## c-boron phosphide
LDA results
average volume per atom: 11 A^3/atom
measured: volume 11.68 Å³/atom (diffraction)